DFT results

Pb2SeTe (P4mm, #99) by r2SCAN meta-GGA => atomic volume 32.7 Å³ per atom
In3Al2As2P3 (Cm) by DFT (PBE) => atomic volume 25.2 Å³ per atom
lanthanum scandium aluminum oxide (La2ScAlO6) (R-3, #148) by DFT (PBE) => atomic volume 12.3 Å³ per atom
magnesium cadmium zinc oxide (MgCdZnO3) (Cmc21, #36) by PBE+D3(BJ) => atomic volume 13.4 Å³ per atom
MgZn2Cd3O6 (Cm) by DFT (PBEsol) => atomic volume 13.9 Å³ per atom
HfTi intermetallic (Cm, #8) by DFT (PBEsol) => atomic volume 19.2 Å³ per atom
tin germanide (SnGe) (R-3m, #166) by DFT (PBEsol) => atomic volume 30.0 Å³ per atom
trigonal lithium metaniobate by MACE-MPA-0 (machine-learned potential) => atomic volume 11.2 Å³ per atom; vs measured: volume 10.62 Å³/atom (diffraction)
Be2Pb2AsP3 (R3m, #160) by PET-OMAD-S (machine-learned potential) => atomic volume 21.2 Å³ per atom
potassium aluminum indium telluride (K2AlInTe4) (I-42m, #121) by PET-OMAD-S (machine-learned potential) => atomic volume 32.2 Å³ per atom
MnCoPd2 intermetallic (Pmmm, #47) by DFT (PBE) => atomic volume 14.1 Å³ per atom
scandium indium gallium nitride (Sc2InGa2N5) (Cm, #8) by DFT (PBE) => atomic volume 11.2 Å³ per atom
zinc-blende GaP (F-43m) by DFT-LDA => atomic volume 19.7 Å³ per atom; vs measured: volume 20.24 Å³/atom (diffraction)
orthorhombic nickel monogermanide (Pnma, #62) by r2SCAN meta-GGA => atomic volume 13.3 Å³ per atom; vs measured: volume 13.40 Å³/atom (diffraction)
cadmium mercury telluride (CdHg4Te5) (I-4m2, #119) by Stillinger-Weber (force field) => atomic volume 33.8 Å³ per atom
anti-NiAs-type rhodium monoboride by DFT (PBEsol) => atomic volume 10.0 Å³ per atom